DFT results

Within GGA-PBEsol, NiCo4Fe4Mn (space group P4mm) (using the MnFe4Pt4Ni cell parameters) is found to have a R at 589 nm of 61.33 %, a n at 589 nm of 3.140, an extinction coefficient at 589 nm of 3.917, a n at 193 nm of 1.061 and an extinction coefficient at 193 nm of 1.848.
BaO4 (space group P2/m) was studied in r2SCAN+D3(BJ), where its R at 589 nm equals 53.39 %, its n at 589 nm equals 0.195, its extinction coefficient at 589 nm equals 0.494, its n at 193 nm equals 1.715 and its extinction coefficient at 193 nm equals 0.540.
BiOsCa2O6 (space group R-3) ((0001)-plane biaxial strain: -3%) was studied in GGA-PBEsol, where its R at 589 nm equals 21.23 %, its n at 589 nm equals 2.573, its extinction coefficient at 589 nm equals 0.547, its n at 193 nm equals 1.910 and its extinction coefficient at 193 nm equals 1.234.
Within r²SCAN, IrGe (space group Pnma) (at 9 GPa) is found to have a R at 589 nm of 39.27 %, a n at 589 nm of 3.584, an extinction coefficient at 589 nm of 1.610, a n at 193 nm of 2.637 and an extinction coefficient at 193 nm of 2.329.
Within GGA-PBEsol, Al5Co2Ru3 (space group R-3m) (pressure: 3 GPa) is found to have a R at 589 nm of 48.27 %, a n at 589 nm of 2.927, an extinction coefficient at 589 nm of 2.685, a n at 193 nm of 2.520 and an extinction coefficient at 193 nm of 1.788.
InLi6Ba2 (space group P-3m1) was studied in r²SCAN, where its R at 589 nm equals 65.12 %, its n at 589 nm equals 1.274, its extinction coefficient at 589 nm equals 3.072, its n at 193 nm equals 0.591 and its extinction coefficient at 193 nm equals 0.921.
Within r²SCAN, PbSe (space group I-43m) (remark: doubtful: two programs disagree under PBEsol) is found to have a R at 589 nm of 17.75 %, a n at 589 nm of 2.456 and an extinction coefficient at 589 nm of 0.000. Measurements on PbSe (Fm-3m) find a refractive index of 4.59 (at 3000 nm, average of several specimens, reflection).
YO2 (space group Fm-3m) was studied in r²SCAN, where its R at 589 nm equals 64.16 %, its n at 589 nm equals 0.390, its extinction coefficient at 589 nm equals 1.556, its n at 193 nm equals 1.965 and its extinction coefficient at 193 nm equals 0.002.
ReMoS4 (space group P-6m2) was studied in rev-vdW-DF2, where its R at 589 nm equals 37.22 %, its n at 589 nm equals 3.957, its extinction coefficient at 589 nm equals 0.799, its n at 193 nm equals 1.632 and its extinction coefficient at 193 nm equals 2.330.
Within WC, TaP (space group I4_1md) is found to have a R at 589 nm of 48.98 %, a n at 589 nm of 4.248, an extinction coefficient at 589 nm of 2.401, a n at 193 nm of 2.489 and an extinction coefficient at 193 nm of 2.736.
Within AM05, cubic TiS2 ([001]–[110] shear strain: +3.38%) is found to have a R at 589 nm of 38.79 %, a n at 589 nm of 2.283, an extinction coefficient at 589 nm of 2.035, a n at 193 nm of 1.035 and an extinction coefficient at 193 nm of 1.770. Experiment gives unstrained TiS2 (P-3m1) a refractive index of 3.79 (at 589 nm, only one index listed).
Within r2SCAN+rVV10, Lu2Ge2O5 (space group P-3m1) (using the Sc2Ge2O5 cell parameters) is found to have a R at 589 nm of 22.18 %, a n at 589 nm of 2.730, an extinction coefficient at 589 nm of 0.346, a n at 193 nm of 1.916 and an extinction coefficient at 193 nm of 1.586.
Within GGA-PBEsol, TiSnSe4 (space group P-42c) (using the SnGeSe4 cell parameters) is found to have a R at 589 nm of 38.09 %, a n at 589 nm of 3.666, an extinction coefficient at 589 nm of 1.383, a n at 193 nm of 1.532 and an extinction coefficient at 193 nm of 1.565.
WNb2Si3C6 (space group P3m1) was studied in r²SCAN, where its R at 589 nm equals 33.10 %, its n at 589 nm equals 2.606, its extinction coefficient at 589 nm equals 1.605, its n at 193 nm equals 2.503 and its extinction coefficient at 193 nm equals 1.876.
CuAg3Br8 (space group R-3m) (pressure: 2 GPa) was studied in r²SCAN, where its R at 589 nm equals 33.52 %, its n at 589 nm equals 1.110, its extinction coefficient at 589 nm equals 1.492, its n at 193 nm equals 2.193 and its extinction coefficient at 193 nm equals 0.652.
Within r²SCAN, W2SrO6 (space group P-31m) is found to have a R at 589 nm of 5.855 %, a n at 589 nm of 1.638, an extinction coefficient at 589 nm of 0.008, a n at 193 nm of 1.637 and an extinction coefficient at 193 nm of 0.972.
BiMnNO (space group P4/nmm) (pressure: 12 GPa) was studied in r²SCAN, where its R at 589 nm equals 31.93 %, its n at 589 nm equals 2.178, its extinction coefficient at 589 nm equals 1.643, its n at 193 nm equals 2.295 and its extinction coefficient at 193 nm equals 1.712.
Within GGA-PBEsol, TlMg5Ag4 (space group P4/mmm) ((001)-plane biaxial strain: +4.5%) is found to have a R at 589 nm of 85.04 %, a n at 589 nm of 0.984, a n at 193 nm of 0.525 and an extinction coefficient at 193 nm of 1.368.
Within GGA-PBEsol, Au3Al (space group I4/mmm) (remark: doubtful: two programs disagree under PBEsol) is found to have a R at 589 nm of 66.74 %, an extinction coefficient at 589 nm of 3.929 and a n at 193 nm of 1.732.
Al2NiSc (space group Cmcm) ([100] axis strained uniaxially by +2.4%) was studied in N12, where its R at 589 nm equals 55.09 %, its n at 589 nm equals 2.876, its extinction coefficient at 589 nm equals 3.255, its n at 193 nm equals 1.062 and its extinction coefficient at 193 nm equals 2.420.
Within GGA-PBEsol, SnTa3O8 (space group P2) (using the V3SnO8 cell parameters) is found to have a R at 589 nm of 31.08 %, a n at 589 nm of 2.063, an extinction coefficient at 589 nm of 1.610, a n at 193 nm of 2.350 and an extinction coefficient at 193 nm of 1.160.
Within GGA-PBEsol, In3Al2N3Sb2 (space group Imm2) is found to have a R at 589 nm of 28.57 %, a n at 589 nm of 3.184, an extinction coefficient at 589 nm of 0.570, a n at 193 nm of 1.436 and an extinction coefficient at 193 nm of 1.830.
Within r²SCAN, Al3Ti (space group Fm-3m) is found to have a R at 589 nm of 75.46 %, a n at 589 nm of 1.771, an extinction coefficient at 589 nm of 4.603, a n at 193 nm of 0.667 and an extinction coefficient at 193 nm of 2.786.
AlB2-type NbB2 (space group P6/mmm) was studied in r²SCAN, where its R at 589 nm equals 70.45 %, its n at 589 nm equals 2.195, its extinction coefficient at 589 nm equals 4.417, its n at 193 nm equals 2.409 and its extinction coefficient at 193 nm equals 1.974.
Within r2SCAN+rVV10, SiS3 (space group P2_1/m) (pressure: 1.5 GPa) is found to have a R at 589 nm of 37.00 %, a n at 589 nm of 2.804, an extinction coefficient at 589 nm of 1.825, a n at 193 nm of 2.466 and an extinction coefficient at 193 nm of 2.086.
GaNiO3 (space group P6_3/mmc) (using the MnGaO3 cell parameters) was studied in GGA-PBEsol, where its R at 589 nm equals 32.49 %, its n at 589 nm equals 2.917, its extinction coefficient at 589 nm equals 1.393, its n at 193 nm equals 1.218 and its extinction coefficient at 193 nm equals 0.498.
WVTa2C3 (space group Cm) was studied in GGA-PBEsol, where its R at 589 nm equals 53.23 %, its n at 589 nm equals 3.685 and its n at 193 nm equals 2.104.
Within G0W0+BSE, tetragonal BiOBr (under biaxial strain of -4.5% in the (001) plane, other dimensions fixed) is found to have a R at 589 nm of 21.04 % and a n at 589 nm of 2.695. Experiment gives BiOBr (layered BiOBr, P4/nmm) a refractive index of 2.2 (nanostructure, at 1550 nm, in the basal plane, spectral ellipsometry).
Within rSCAN, SnInAu6 (space group Cmmm) ([100]–[010] shear strain: +0.75%) is found to have a R at 589 nm of 74.15 %, a n at 589 nm of 1.695, an extinction coefficient at 589 nm of 4.355, a n at 193 nm of 1.180 and an extinction coefficient at 193 nm of 1.761.
PbPd5As (space group P4/mmm) ((001)-plane biaxial strain: -2.4%) was studied in r²SCAN, where its R at 589 nm equals 64.96 %, its n at 589 nm equals 2.970, its extinction coefficient at 589 nm equals 4.260, its n at 193 nm equals 1.490 and its extinction coefficient at 193 nm equals 1.760.
Within GGA-PBEsol, purple plague (Al2Au) (space group Fm-3m) ([001]–[110] shear strain: +1.5%) is found to have a R at 589 nm of 23.45 %, a n at 589 nm of 1.915, an extinction coefficient at 589 nm of 1.228, a n at 193 nm of 0.724 and an extinction coefficient at 193 nm of 1.998.
Within G0W0+BSE, Ge2SiN4 (space group I-42d) ([001] axis strained uniaxially by +2%) is found to have a R at 589 nm of 14.52 % and a n at 589 nm of 2.231.